First-principles data

crystal, space group, system, method, remark, result, measured
scandium indium gallium oxide (Sc2InGaO6), R3, -, MACE-MPA-0 (machine-learned potential), without LO-TO splitting, highest zone-center phonon 617 cm-1, -
Ba3BiAs4, Immm, -, SevenNet-l3i5 (machine-learned potential), -, bulk modulus 35 GPa, -
XeF2, I4/mmm, -, r²SCAN+D3(BJ), -, electron effective mass 1.42 m_e, -
lanthanum palladium oxide (La4PdO7), C2/m, [100] axis strained uniaxially by -1.5%, r2SCAN meta-GGA, -, volume 15.4 Å³/atom, unstrained La4PdO7 (C2/m): volume 15.51 Å³/atom (diffraction)
intermetallic ZrCo5, F-43m, -, DFT-LDA, -, volume 11.7 Å³/atom, -
intermetallic VCu3, Pmmn, -, OFR2, -, calculated band gap 0.00 eV, -
intermetallic TaWCo6, Pmm2, -, PBEsol+DMFT, -, largest lasting moment of a d shell in the paramagnet 0.350 μB; largest instantaneous moment of a d shell 1.466 μB; mass enhancement of the quasiparticles 1.537, -
A-type Gd2O3, -, "(10-10) biaxial strain, ε = +1.5%", optB86b-vdW+U+SOC, -, "largest spin moment on one atom 6.802 μB; largest orbital moment on one atom, in size 0.008 μB", -
intermetallic CaLaIrZn, Amm2, [001] axis strained uniaxially by -1.5%, r2SCAN meta-GGA, -, volume 24.4 Å³/atom, -
A15 IrTi3, -, -, SevenNet-0 (machine-learned potential), -, formation energy -0.65 eV/atom, -
magnesium lutetium hafnium oxide (MgLu2HfO6), R3, -, WC, -, volume 12.4 Å³/atom, -
CdPb4S3Se2, I4/mmm, [001] axis strained uniaxially by -2.4%, r2SCAN meta-GGA, -, volume 26.5 Å³/atom, -
PbSbAsO6, P312, -, HSE06 hybrid DFT, doubtful: it includes the strain energy of another functional's geometry, formation energy -1.38 eV/atom, -
CuCa3N2O, P4/mmm, [001] axis strained uniaxially by +3%, HSE12s, -, volume 15.1 Å³/atom, -
Rh4Sb4SeS3, R3, "ε_biax = +3% in the (0001) plane, all other strains zero", HSE06 hybrid DFT, -, mean distance to the nearest neighbour 2.522 Å; shortest distance from Sb to its first shell of neighbours 2.528 Å; longest distance from Sb to its first shell of neighbours 2.631 Å, -
scandium selenide (ScSe3), Cmcm, [010] axis strained uniaxially by +1.2%, rev-vdW-DF2, -, "density of states within about 0.2 eV of the Fermi level 0.204 states/eV per atom; energy relative to the unstrained cell 0.403 meV/atom; uniaxial stress, positive in tension 0.719 GPa", -
intermetallic Mn3Co4Sn2, P-3m1, -, HSE06 hybrid DFT, -, magnetic moment 2.11 μB/atom, -
Mn2FeCoC4, I-4, -1.2% uniaxial strain along [001], r2SCAN meta-GGA, -, magnetic moment 0.34 μB/atom, -
Ta3WSi2C6, P3m1, -, DFT (PBEsol), -, density of states within about 0.4 eV of the Fermi level 0.388 states/eV per atom, -
rubidium indium thallium selenide (RbIn2TlSe4), P-6m2, -, HSE06 hybrid DFT, -, calculated band gap 1.43 eV, -
SiGe7, P-4m2, +1.5% uniaxial strain along [001], rSCAN, -, volume 22.7 Å³/atom, -
B2 AlTi, Pm-3m, -, HSE06 hybrid DFT, doubtful: the cell is unstable against strain in DFT, shear modulus (Hill average) 28.09 GPa; Young's modulus (Hill average) 78.31 GPa; elastic constant C11 124.9 GPa; elastic constant C12 122.5 GPa; elastic constant C44 87.91 GPa; Poisson's ratio (Hill average) 0.394, "AlTi (P4/mmm): Young's modulus 176 GPa; AlTi (γ, P4/mmm): shear modulus 75.7 GPa (298 K), Poisson's ratio 0.238"
RbIBr6, P-1, -, DFT (PBEsol), -, volume 37.2 Å³/atom, -
Ag2Li2TiS4, I-42m, -, r²SCAN-L, -, onset of strong absorption (10 per μm) 2.379 eV; reflectance at 589 nm 26.59 %; refractive index at 589 nm 3.128; extinction coefficient at 589 nm 0.034; refractive index at 193 nm 1.813; extinction coefficient at 193 nm 0.919, -
LuYCl2Br4, C2, "(001) biaxial strain, ε = +1.5%", rev-vdW-DF2, -, calculated band gap 3.85 eV, -
intermetallic Au2Cu4Sn3, C2/m, -, DFT (PBEsol), -, density 10.60 g/cm³; mean distance to the nearest neighbour 2.589 Å; lattice constant a 8.691 Å; lattice constant b 4.213 Å; lattice constant c 9.073 Å; β of the conventional cell 108.8 °, -
PuRb2O2Cl4, C2/m, -, CHGNet 0.3.0 (machine-learned potential), -, volume 29.3 Å³/atom, "volume 26.12 Å³/atom (100 K, diffraction)"
hafnium zirconium nitride (Hf4ZrN4), I4/m, -, TM, -, formation energy -1.72 eV/atom, -
SiO2, Imma, -, SG4, -, volume 11.3 Å³/atom, SiO2 (P3221): volume 12.55 Å³/atom (diffraction)
GeTiSe3, R-3, at 3 GPa, r²SCAN+D3(BJ), -, change in volume -6.751 %, -
lanthanum yttrium aluminum oxide (LaYAl2O6), P4/mmm, -, DD-RSH-CAM, -, calculated smallest direct gap 6.090 eV, -
magnesium nickel tin oxide (MgNiSn2O6), R3, (10-10)-layered antiferromagnetic order, DFT (PBEsol), -, volume 11.2 Å³/atom, -